Simulation summary

When AgBiZrS4 (Imma) is calculated with r2SCAN + spin-orbit coupling (remark: The undoped crystal's own electrons and holes change the coefficient by 10 μV/K or more up to 10¹⁸ per cm³ at 900 K, and the second set's often at heavier doping and lower temperature too. Those values hang on the gap, and on giving electrons and holes the same relaxation time. r2SCAN usually makes a gap too narrow. HSE06 gives these bands a gap of 1.32 eV), the ni(600 K) is 9.9e+15 cm⁻³ and the ni(900 K) is 4e+17 cm⁻³.
When Nb7As4 (C2/m) is calculated with PBEsol, the ωp is 2.5 eV, the Fermi velocity vF (rms) is 0.26 ×10⁶ m/s, the ω_log is 17 meV, the ħω̄_2 is 20 meV, the product λ⟨ω²⟩ of electron-phonon coupling strength and mean-square phonon energy is 230 meV² and the λ-weighted median phonon energy is 16 meV.
When strontium gallium germanide (SrGaGe) (P6₃/mmc, no. 194) is calculated with r²SCAN, the ωp is 2.9 eV, the Fermi velocity vF (rms) is 0.48 ×10⁶ m/s, the electronic density of states N(EF) for both spin directions is 0.34 per eV per atom, the electron–phonon coupling constant λ is 0.74, the transport EPC parameter is 0.74 and the phonon energy at which the cumulative transport electron-phonon coupling reaches half its total is 9.0 meV. Measurements on SrGaGe (alloy, P6/mmm) find an electron–phonon coupling constant of 0.53 (by McMillan's formula, McMillan formula from Tc and Debye temperature).
We ran r2SCAN + spin-orbit coupling on free carriers (electrons) in lutetium bismuth oxide (LuBiO₄) (P2₁/c, no. 14) and found that its 900 K Seebeck coefficient when doped to 1e+18 carriers per cubic centimeter is -506 μV K⁻¹, its 900 K Seebeck coefficient when doped to 1e+19 carriers per cubic centimeter is -318 μV K⁻¹ and its 900 K Seebeck coefficient when doped to 1e+20 carriers per cubic centimeter is -145 μV K⁻¹.
When Zn4B6O13 (I-43m) is calculated with r²SCAN (remark: signs depend on the cell's orientation), the d14 coefficient is -1.5 pC/N.
When SrCrF5 (C2/c) is calculated with r2SCAN+U, the Sr RMS displacement per axis at 0 K is 0.040 Å, the Cr RMS displacement per axis at 0 K is 0.039 Å and the F RMS displacement per axis at 0 K is 0.072 Å.
When FeAuO4 (I41md) (at 600 K) is calculated with r2SCAN+U, the lattice thermal conductivity (kL) is 6.6 W/(m K), the isotopically pure lattice thermal conductivity is 6.6 W/(m K), the lattice thermal conductivity of a polycrystal with 100 nm grains is 5.0 W/(m K), the phonon thermal diffusivity Dph is 1.9 mm²/s, the heat capacity at constant volume (Cv) is 3.51 MJ/(m³ K) and the specific-heat-weighted anharmonic phonon linewidth in percent of frequency is 2.4.
When In2S3 (R-3c) is calculated with r2SCAN + spin-orbit coupling (remark: The undoped crystal's own electrons and holes change the coefficient by 10 μV/K or more up to 10¹⁸ per cm³ at 900 K, and the second set's often at heavier doping and lower temperature too. Those values hang on the gap, and on giving electrons and holes the same relaxation time. r2SCAN usually makes a gap too narrow. HSE06 gives these bands a gap of 1.40 eV), the ni(600 K) is 2.1e+15 cm⁻³ and the ni(900 K) is 1.1e+17 cm⁻³.